We ran r²SCAN on LiGdCu<sub>8</sub>Sb<sub>6</sub>F<sub>48</sub> (space group Fm-3m) and found that its calculated band gap is 0.00 eV.

We ran evGW0 on Cs<sub>2</sub>LiGe<sub>3</sub>As (space group P2<sub>1</sub>3) and found that its calculated band gap is 2.89 eV.

We ran r²SCAN on Pd<sub>12</sub>Ag<sub>6</sub>Tl (space group R-3) and found that its calculated band gap is 0.00 eV.

Experimentally, SiO2 (phase not stated) has a band gap of 9.0 eV (300 K). We ran HSE06 on SiO<sub>2</sub> (space group Cmc2<sub>1</sub>) and found that its calculated band gap is 7.63 eV.

When Ni16CdGe15 (space group Pm) is calculated with r²SCAN, the calculated band gap is 0.00 eV.

We ran r²SCAN on Ca3SiO5 (space group R3m) and found that its calculated band gap is 4.10 eV.

When LiSm2CuO2Se2 (space group P-4m2) is calculated with HSE06 (remark: 4f levels left out), the calculated band gap is 2.95 eV.

We ran r²SCAN on Ca3SbO (space group Pm-3m) and found that its calculated band gap is 0.00 eV.

Experimentally, TaIrGe (F-43m) has a band gap of 1.64 eV (cubic half-Heusler (LiAlSi-type), ceramic, 300 K, UV-vis diffuse reflectance). When TaIrGe (space group F-43m) is calculated with DD-RSH-CAM with spin-orbit coupling, the calculated band gap is 1.39 eV.

We ran HSE06 on BaSi(BO<sub>3</sub>)<sub>2</sub> (space group R-3c) and found that its calculated band gap is 6.74 eV.

We ran HSE06 on PdAl4F15 (space group C2/c) and found that its calculated band gap is 2.65 eV.

We ran HSEsol on Bi<sub>2</sub>TeO<sub>6</sub> (space group P2<sub>1</sub>2<sub>1</sub>2<sub>1</sub>) and found that its calculated band gap is 3.88 eV.

When Sn<sub>12</sub>Ge<sub>11</sub>TeO<sub>48</sub> (space group P-1) is calculated with B3LYP, the calculated band gap is 1.97 eV.

When Ti5N6 (space group Cmme) is calculated with PBEsol, the calculated band gap is 0.00 eV.

When chair graphane (CH) is calculated with HSE06, the calculated band gap is 4.82 eV.

We ran an optimally tuned hybrid with spin-orbit coupling on Mg<sub>8</sub>Be<sub>8</sub>Sn<sub>16</sub>BiP<sub>31</sub> (space group P1) and found that its calculated band gap is 1.62 eV.

We ran GW (G0W0 from r²SCAN) on SnGe<sub>2</sub>O<sub>6</sub> (space group C2/c) (start: r²SCAN) and found that its calculated band gap is 5.32 eV.

Experimentally, AlP (F-43m) has a band gap of 2.45 eV (300 K, indirect). When zinc-blende AlP is calculated with HSE06, the calculated band gap is 2.29 eV.

When NaCaAlTeO<sub>6</sub> (space group P312) is calculated with HSE06, the calculated band gap is 5.29 eV.

We ran HSE06 on Rb2CoSe2 (space group Ibam) and found that its calculated band gap is 3.32 eV.

We ran r²SCAN on ThPt3 (space group R-3m) and found that its calculated band gap is 0.00 eV.

When YSiTe<sub>3</sub> (space group P-1) is calculated with HSE06, the calculated band gap is 2.11 eV.

We ran r²SCAN+rVV10 on W(N<sub>3</sub>)<sub>6</sub> (space group P-3) and found that its calculated band gap is 2.06 eV.

When B2O3 (amorphous) is measured, the optical gap is 7.2 eV. When β-B2O3 (space group Cmc21) is calculated with HSE06, the calculated band gap is 10.63 eV.